Computed values

Q: What does rev-vdW-DF2 give for Ca2AgAuCu2Si4 (No. 21)?
A: The formation energy is -0.38 eV atom⁻¹.

Q: What does DFT-PBEsol give for NaHTe (No. 11)?
A: The VRH shear modulus G is 4.52 GPa, the aggregate Young's modulus Y (VRH) is 12.41 GPa, the VRH Poisson's ratio is 0.373, the polycrystalline longitudinal sound velocity is 2.479 km s⁻¹ and the transverse wave speed c_T in a polycrystalline solid is 1.114 km s⁻¹.

Q: What does DFT-PBEsol give for MgZnTe2 (P-4m2) (-1.5% biaxial strain in the (001) plane)?
A: The calculated direct band gap is 1.641 eV.

Q: What does DFT-HSE06 give for Ta2WSiC4 (No. 156) (under biaxial strain of +1.6% in the (0001) plane)?
A: The density of states N(E) averaged over approximately E_F ± 0.2 eV is 0.391 states/eV per atom, the E_strained − E_unstrained is 6.680 meV/atom and the direction-averaged in-plane stress σ_ip (positive for tension) is 5.181 GPa.

Q: What does rVV10 give for ordered Zr0.5Ti0.5Te2 (No. 10) (-2% [001] uniaxial strain) (remark: doubtful)?
A: The density of states N(E) averaged over approximately E_F ± 0.2 eV is 0.382 states/eV per atom.

Task: estimate the DFT-r2SCAN result for CaMgPd6 (No. 123).
Answer: calculated energy band gap 0.00 eV

Q: What does r²SCAN+rVV10 give for MgZn5CdSe7 (Cm)?
A: The formation energy is -0.89 eV atom⁻¹.

Task: estimate the SOGGA result for Ga3AsN2 (No. 36).
Answer: formation energy -0.36 eV atom⁻¹

Task: estimate the rMS-RPBEl result for K2Ag2TiSe4 (C222).
Answer: formation energy -0.91 eV atom⁻¹

Task: estimate the DFT-r2SCAN result for AgPbTeF (No. 129) (remark: without LO-TO splitting).
Answer: highest optical phonon frequency at Γ 230 cm^-1

Task: estimate the DFT-HSE06 result for lead(IV) sulfide (No. 58).
Answer: calculated energy band gap 1.18 eV

Task: estimate the DFT-PBEsol result for Cs2ZrCl4Br2 (No. 12).
Answer: formation energy -1.99 eV atom⁻¹

Q: What does DFT-HSE06 give for ZrRu4Ga3 (No. 123)?
A: The density of states N(E) averaged over approximately E_F ± 0.2 eV is 0.496 states/eV per atom, the VRH shear modulus G is 104.5 GPa, the aggregate Young's modulus Y (VRH) is 270.6 GPa, the stiffness matrix element C11 is 361.4 GPa, the stiffness matrix element C12 is 144.0 GPa and the stiffness matrix element C13 is 150.1 GPa.

Task: estimate the DFT-HSE06 result for yttrium indium oxide (No. 62) (+0.75% shear, axes [001] and [010]).
Answer: calculated direct band gap 4.294 eV

Q: What does DFT-PBEsol give for Ba2Ge (No. 225)?
A: The VRH shear modulus G is 10.27 GPa, the aggregate Young's modulus Y (VRH) is 26.80 GPa, the stiffness matrix element C11 is 46.87 GPa, the stiffness matrix element C12 is 10.94 GPa, the stiffness matrix element C44 is 6.93 GPa and the ω_max(Γ) of the simulation cell is 126.5 cm^-1.

Q: What does DFT-PBEsol give for Zr2V2SnGe (No. 74)?
A: The calculated energy band gap is 0.00 eV.

Task: estimate the DFT-r2SCAN result for CaLaMg4 (Immm) (remark: without LO-TO splitting).
Answer: highest optical phonon frequency at Γ 238 cm^-1

Q: What does rVV10 give for ThOHBr (R-3m)?
A: The lowest Γ-point phonon frequency excluding acoustic modes (imaginary reported as negative) is 56.21 cm^-1.

Task: estimate the PBEsol0 result for LiFeF6 (No. 148) (+3.6% shear, axes [0001] and [11-20]).
Answer: calculated energy band gap 4.86 eV

Q: What does MACE-MPA-0 (machine-learned potential) give for Cd2GeSiAs4 (No. 121)?
A: The formation energy is -0.05 eV atom⁻¹.

Task: estimate the mBEEF result for CaCo3SnGe (No. 187).
Answer: calculated energy band gap 0.00 eV

Task: estimate the OFR2 result for Ca2PtIn (P4/mmm) (remark: doubtful).
Answer: average band velocity magnitude at E_F 6.518 10⁵ m/s

In experiments on K2PtS2 (Immm) at ambient pressure, the volume is 23.82 Å³/atom (diffraction).
Q: What does vdW-DF3-opt1 give for K2PtS2 (Cmc21) (at 1 GPa)?
A: The volume per atom is 23.4 Å3/atom.

Task: estimate the BLYP result for Mo2CSi (No. 31).
Answer: density of states N(E) averaged over approximately E_F ± 0.2 eV 0.590 states/eV per atom

Q: What does r²SCAN-L give for GaBAsSb (No. 9)?
A: The hole effective mass (harmonic mean over directions) is 0.145 m0.

Q: What does DFT (LDA) give for BaIrGe2 (No. 166) (remark: without LO-TO splitting)?
A: The highest optical phonon frequency at Γ is 196 cm^-1.

Task: estimate the DFT-r2SCAN result for LaAu4In (No. 216).
Answer: theoretical density 13.57 g/cm^3, mean nearest-neighbour (NN) spacing 2.980 Å, unit-cell edge length a 7.989 Å and mean Au–neighbor distance (6 nearest neighbors) 2.825 Å

Task: estimate the r²SCAN+D3(BJ) result for VSnS2Se2 (Pm) (at 6 GPa).
Answer: lowest Γ-point phonon frequency excluding acoustic modes (imaginary reported as negative) 65.14 cm^-1

Task: estimate the HISS result for TiPb (Cmcm) (remark: without LO-TO splitting).
Answer: highest optical phonon frequency at Γ 279 cm^-1

Task: estimate the DFT-PBEsol result for Ti3Si5 (P-62m) (on the lattice of Sc3Si5).
Answer: density of states N(E) averaged over approximately E_F ± 0.2 eV 0.762 states/eV per atom

Q: What does DFT-PBEsol give for ZnYScAl (No. 216)?
A: The volume per atom is 20.4 Å3/atom.

Q: What does WC give for LaCoCd5 (No. 123)?
A: The density of states N(E) averaged over approximately E_F ± 0.2 eV is 1.036 states/eV per atom, the spin polarization near the Fermi level is -20.71 % and the maximum spin magnetic moment on a single atom is 1.068 μB.